Task: estimate the TPSS result for orthorhombic Ba2TiPbO6 (Amm2, #38) (+1.5% (001) biaxial strain).
Answer: CBM effective mass 0.48 m_e

Q: What does HSE06@PBE give for argutite (GeO2) (sheared by +3.38% between the [110] and [001] axes)?
A: The theoretical direct band gap is 3.422 eV.
In the lab, unstrained GeO2 (rutile, P42/mnm) shows a band gap of 4.68 eV (10 K, optical absorption).

Q: What does PBE+U give for orthorhombic FeAlBO4 (Pnma, #62)?
A: The unit cell dimension a is 10.28 Å, the unit-cell parameter b is 5.795 Å and the unit-cell edge length c is 4.369 Å.

Task: estimate the r2SCAN meta-GGA result for trigonal ZrTeSe (P3m1, #156).
Answer: theoretical electronic band gap 0.0 eV

Q: What does revPBE give for cubic Mg2AuAg (Fm-3m, #225) (+3% (111) biaxial strain)?
A: The electronic DOS in a window of about ±0.2 eV centered on the Fermi energy is 0.288 states/eV per atom, the average band velocity magnitude at E_F is 12.46 10⁵ m/s and the mean in-plane stress σ_∥ (positive = tensile) is 4.210 GPa.

Q: What does DFT (PBE) give for trigonal TaVN2 (P3m1, #156) (-1% (0001) biaxial strain)?
A: The out-of-plane strain ε_⊥ for the (0001) orientation is 0.807 %.

Task: estimate the DFT-LDA result for monoclinic ordered GeS0.5Te0.5 (Pm, #6) (sheared by +1.5% between the [001] and [010] axes).
Answer: E_strain 0.205 meV/atom and shear stress 0.185 GPa

Q: What does DFT-LDA give for tetragonal FeO (I-4m2, #119)?
A: The net magnetization is 0.0 μB per atom.